How well do first-principles methods describe C8H8Br2N2OSTe (P-1)?

Volume: calculated: r2SCAN+rVV10 12.58 Å³/atom | expt.: 13.19 Å³/atom (173 K, diffraction)